When a freestanding sheet of ordered GeS0.5Se0.5 (+1% equibiaxial in-plane strain) is calculated with DFT-LDA, the ionisation energy is 4.67 eV.
We ran r²SCAN on B1 PbS and found that its volume is 26.6 Å³/atom. Measurements on it find a volume of 25.98 Å³/atom (200 K, diffraction).
We ran RPBE on hexagonal close-packed Nb and found that its density of electronic states g(E) within roughly 0.2 eV on either side of the Fermi level is 1.435 states/eV per atom and its average Fermi velocity is 4.726 10⁵ m/s.
When MgPdZn (No. 74) is calculated with SevenNet-l3i5 (machine-learned potential), the lowest ω_opt(Γ) (< 0 if imaginary) is 43.03 cm-1.
When C3SiTa4 (No. 194) is calculated with PET-MAD-S 1.6 (machine-learned potential), the ΔE_f is -0.69 eV per atom.
We ran GGA-PBEsol on As2HgO6 (No. 162) ((0001) plane strained biaxially by +2.25%) (remark: doubtful) and found that its static dielectric constant κ is 14.8.
We ran GGA-PBEsol on Ge3Si5 (Cm) (-1.5% uniaxial strain along [100]) and found that its unit-cell edge length a is 12.74 Å, its unit-cell edge length b is 3.912 Å, its c is 6.768 Å, its volumetric mass density is 3.581 g cm⁻³, its avg. NN distance r_NN is 2.362 Å and its shortest bond length from Si to its first coordination sphere is 2.333 Å.
When FeCoNi (Imm2) (+3% biaxial strain in the (001) plane) is calculated with MACE-MPA-0 (machine-learned potential), the volume is 11.7 Å³/atom.